DFT results

According to PBE, tetragonal ordered Zn0.5Cd0.5S (space group P4/mmm, no. 123) (remark: without LO-TO splitting) has a highest Γ-point phonon frequency of 274 cm⁻¹.

At the PET-OMat-S (machine-learned potential) level, orthorhombic ordered Ta0.5Nb0.5 (space group Cmmm, no. 65) (remark: without LO-TO splitting) shows a highest Γ-point phonon frequency of 160 cm⁻¹.

According to PBEsol, monoclinic GaInCu2O4 (space group C2/m, no. 12) (at 2.5 GPa) (remark: without LO-TO splitting) has a highest Γ-point phonon frequency of 694 cm⁻¹.

According to PBEsol, tetragonal SnRb2Br4Cl2 (space group I4/mmm, no. 139) (remark: without LO-TO splitting) has a highest Γ-point phonon frequency of 288 cm⁻¹.

At the PBEsol level, trigonal AlGaCu2O4 (space group P-3m1, no. 164) (remark: without LO-TO splitting) shows a highest Γ-point phonon frequency of 775 cm⁻¹.

According to SevenNet-0+D3(BJ) (machine-learned potential), rhombohedral AlYO3 (space group R-3c, no. 167) (remark: without LO-TO splitting) has a highest Γ-point phonon frequency of 758 cm⁻¹.

Measurements on Si0.5Ge0.5 (diamond-type random alloy, Fd-3m) find a highest zone-centre phonon of 490 cm⁻¹ (film, 300 K, Raman scattering). According to PET-MAD-S 1.6 (machine-learned potential), orthorhombic ordered Si0.5Ge0.5 (space group Pmna, no. 53) (-1% biaxial strain in the (001) plane) (remark: without LO-TO splitting) has a highest Γ-point phonon frequency of 494 cm⁻¹.

At the PBEsol level, a two-dimensional structure of ZnH2O2 (remark: without LO-TO splitting) shows a highest Γ-point phonon frequency of 3782 cm⁻¹.

At the PET-MAD-S 1.6 (machine-learned potential) level, CrB-type NiB (+1.5% uniaxial strain along [001], other dimensions held) (remark: without LO-TO splitting) shows a highest Γ-point phonon frequency of 705 cm⁻¹.

At the PBEsol+D3 level, hexagonal ordered CdS0.5Se0.5 (space group P-6m2, no. 187) (+2.4% biaxial strain in the (0001) plane) (remark: without LO-TO splitting) shows a highest Γ-point phonon frequency of 213 cm⁻¹.

According to PET-OMAD-S+D3(BJ) (machine-learned potential), SnSiC2 (space group P63mc) (-2.4% biaxial strain in the (0001) plane) (remark: without LO-TO splitting) has a highest Γ-point phonon frequency of 907 cm⁻¹.

At the PET-OMat-S (machine-learned potential) level, orthorhombic Ni6PtMn (space group Pmm2, no. 25) (remark: without LO-TO splitting) shows a highest Γ-point phonon frequency of 267 cm⁻¹.

When unstrained Zr0.5Ti0.5O2 (zirconium titanate, Zr/Ti disordered, Pbcn) is measured, the highest zone-centre phonon is 790 cm⁻¹ (powder, Raman spectroscopy). According to PBEsol, tetragonal ordered Zr0.5Ti0.5O2 (space group I-4m2, no. 119) (on the lattice of HfZrO4) (remark: without LO-TO splitting) has a highest Γ-point phonon frequency of 563 cm⁻¹.

At the MACE-MPA-0 (machine-learned potential) level, tetragonal Ni3Co2Si10 (space group I4/mmm, no. 139) (remark: without LO-TO splitting) shows a highest Γ-point phonon frequency of 360 cm⁻¹.

According to PET-MAD-S 1.6+D3(BJ) (machine-learned potential), orthorhombic Al2B4N5P (space group Amm2, no. 38) (remark: without LO-TO splitting) has a highest Γ-point phonon frequency of 1689 cm⁻¹.

At the PET-OMAD-S (machine-learned potential) level, tetragonal ordered W0.5Mo0.5Se3 (space group P4mm, no. 99) (remark: without LO-TO splitting) shows a highest Γ-point phonon frequency of 359 cm⁻¹.

At the MACE-MPA-0 (machine-learned potential) level, tetragonal TaSbS5 (space group I4mm, no. 107) (remark: without LO-TO splitting) shows a highest Γ-point phonon frequency of 443 cm⁻¹.

According to MACE-MPA-0 (machine-learned potential), tetragonal SnHfPb2O6 (space group I4/m, no. 87) (remark: without LO-TO splitting) has a highest Γ-point phonon frequency of 722 cm⁻¹.

According to r²SCAN, tetragonal ZrTiCN (space group P4/mmm, no. 123) (+3% uniaxial strain along [100], other dimensions held) (remark: without LO-TO splitting) has a highest Γ-point phonon frequency of 575 cm⁻¹.

According to PBEsol, Zr3N4 (space group I-43d) (remark: without LO-TO splitting) has a highest Γ-point phonon frequency of 764 cm⁻¹.

According to MACE-MPA-0 (machine-learned potential), monoclinic In3PAsSb (space group Pm, no. 6) (remark: without LO-TO splitting) has a highest Γ-point phonon frequency of 290 cm⁻¹.

In experiments on MoP (P-6m2), the highest zone-centre phonon is 409 cm⁻¹ (single crystal, Raman at room temperature). According to r²SCAN, hexagonal MoP (remark: without LO-TO splitting) has a highest Γ-point phonon frequency of 409 cm⁻¹.

As measured, TaAs (I41md) has a highest zone-centre phonon of 260.9 cm⁻¹ (non-centrosymmetric body-centred tetragonal, single crystal, 300 K, polarized Raman scattering). At the PET-OMat-S (machine-learned potential) level, tetragonal TaAs (space group I41md, no. 109) (remark: without LO-TO splitting) shows a highest Γ-point phonon frequency of 254 cm⁻¹.

According to revPBE+D3(BJ), rhombohedral Sn2SrAs2 (space group R-3m, no. 166) (+1.6% biaxial strain in the (0001) plane) (remark: without LO-TO splitting) has a highest Γ-point phonon frequency of 189 cm⁻¹.